Computed values

1. ordered In0.5Ga0.5N (P-4m2), ε_biax = +1% in the (001) plane, all other strains zero: GW (G0W0@PBE) theoretical smallest direct gap 0.809 eV; vs measured: In0.5Ga0.5N (alloy, wurtzite, P63mc): band gap 1.75 eV (film, 295 K, optical absorption)
2. SnAlGe2 (Pmm2): MACE-MPA-0 (machine-learned potential) bulk modulus 64 GPa
3. SnSSe, 2D slab, uniaxial strain of +1.2% parallel to the shortest primitive vector: HSE06@PBE theoretical smallest direct gap 2.151 eV
4. Hf2ZrNbS8 (P-3m1), -2% biaxial strain parallel to (0001): PBE+D3(BJ) lattice constant a 3.470 Å, lattice constant c 23.07 Å, density 5.506 g/cm³, mean distance to the nearest neighbour 2.509 Å, shortest distance from Zr to its first shell of neighbours 2.525 Å, longest distance from Zr to its first shell of neighbours 2.525 Å
5. rutile (titanium(IV) oxide), -0.5% biaxial strain parallel to (001): PBE theoretical smallest direct gap 1.886 eV; vs measured: unstrained TiO2 (rutile, P42/mnm): smallest direct gap 3.2 eV
6. rutile-type palladium difluoride (P42/mnm): LDA density of states within about 0.2 eV of the Fermi level 0.739 states/eV per atom
7. orthorhombic magnesium silicon nitride: RPBE hole mass (harmonic mean over directions) 1.429 m_e
8. rhenium(VI) oxide (P6322), ε_biax = +3% in the (0001) plane, all other strains zero: PBE lowest optical phonon at the zone centre (negative if imaginary) 205.0 cm⁻¹